Simulation summary

Within r2SCAN meta-GGA, SrZnAl2Si (I4mm) is found to have a heat of formation of -0.35 eV/atom.
Within r2SCAN meta-GGA, rhombohedral K₂Ni₃O₄ (R3̄m, #166) is found to have a heat of formation of -1.25 eV/atom.
tetragonal LiNbO₃ (I4/m, #87) was studied in r2SCAN meta-GGA, where its heat of formation equals -2.60 eV/atom. Measurements on LiNbO3 (rhombohedral, R3c) find a formation enthalpy of -1342 kJ/mol (powder, 298 K, oxide melt solution calorimetry with thermochemical cycle).
Within r2SCAN meta-GGA, cubic MnPd₄Cu₃ (Im3̄m, #229) is found to have a heat of formation of -0.25 eV/atom.
Within r2SCAN+rVV10, cubic Ba₂AuInO₆ (Fm3̄m, #225) is found to have a heat of formation of -1.82 eV/atom.
β-K₂Hg₃Ge₂S₈ was studied in r2SCAN+rVV10, where its heat of formation equals -0.66 eV/atom.
orthorhombic Hf₆NiSi₃ (Amm2, #38) was studied in r2SCAN meta-GGA, where its heat of formation equals -0.70 eV/atom.
rhombohedral Hf₅Zr₄C (R3̄m, #166) (non-spin-polarized) was studied in r2SCAN meta-GGA, where its heat of formation equals -0.16 eV/atom.
Within HSE06 hybrid DFT, Cs2AgFeCl6 (Fm-3m) is found to have a heat of formation of -1.48 eV/atom.
CaBi3 (Pm-3m) was studied in r2SCAN meta-GGA, where its heat of formation equals -0.40 eV/atom.
Within r2SCAN meta-GGA, LiMg2AlO4 (I4/mmm) is found to have a heat of formation of -2.93 eV/atom.
Within r2SCAN+U, rhombohedral SrCoTi₂O₆ (R3, #146) is found to have a heat of formation of -2.90 eV/atom.
cubic CsRbPt (F4̄3m, #216) was studied in r2SCAN+rVV10, where its heat of formation equals -0.01 eV/atom.
Within r2SCAN meta-GGA, BeCm2TiO6 (R3) is found to have a heat of formation of -3.29 eV/atom.
rhombohedral Na₂Mg(CO₃)₂ (R3̄, #148) was studied in DFT (PBE), where its heat of formation equals -1.88 eV/atom.
Within r2SCAN+rVV10, tetragonal SrBi₂O₄ (I4/mmm, #139) is found to have a heat of formation of -1.83 eV/atom.
Within r2SCAN meta-GGA, beta-K₂AgF₄ is found to have a heat of formation of -2.31 eV/atom.
orthorhombic C₂SbH₇ (Pmn2₁, #31) was studied in r2SCAN+D4, where its heat of formation equals -0.04 eV/atom.
Within r2SCAN+rVV10, Na2(OH)2·3H2O (Cmm2) is found to have a heat of formation of -1.21 eV/atom.
NaInSi2O6 (C2/c) was studied in HSE06 hybrid DFT, where its heat of formation equals -2.49 eV/atom.
Within r2SCAN+U, orthorhombic Li₂CrO₃ (Cmcm, #63) is found to have a heat of formation of -2.21 eV/atom.
Within r2SCAN meta-GGA, rhombohedral LiMnNb₂O₆ (R3, #146) is found to have a heat of formation of -2.59 eV/atom.
Within r2SCAN meta-GGA, rhombohedral Zr₂Co₃Ga (R3̄m, #166) is found to have a heat of formation of -0.33 eV/atom.
Within HSE06 hybrid DFT, LaPTe (P21/m) is found to have a heat of formation of -1.44 eV/atom.
Within r2SCAN meta-GGA, orthorhombic CrNiRh (Cmcm, #63) is found to have a heat of formation of 0.10 eV/atom.
tetragonal Na₃PO₄ (I4̄2m, #121) was studied in r2SCAN meta-GGA, where its heat of formation equals -2.33 eV/atom. In experiments on Na3PO4 (P-421c), the formation enthalpy is -1917.4 kJ/mol, or -2.4841 eV/atom (298 K).
Cs2RbHgF5 (Ima2) was studied in r2SCAN meta-GGA, where its heat of formation equals -2.48 eV/atom.
Within r2SCAN+U, rhombohedral CsFeO₂ (R3̄c, #167) is found to have a heat of formation of -1.78 eV/atom.
Within r2SCAN meta-GGA, Y3Au2Ga9 (Immm) is found to have a heat of formation of -0.59 eV/atom.
Within HSE06 hybrid DFT, monoclinic CdGeO₃ (C2/c, #15) is found to have a heat of formation of -1.51 eV/atom.
Within r2SCAN+rVV10, trigonal Pd₂HgSb₂ (P3m1, #156) (non-spin-polarized) is found to have a heat of formation of -0.30 eV/atom.
Y6Bi2Se5S7 (Pm) was studied in r2SCAN+D4, where its heat of formation equals -1.83 eV/atom.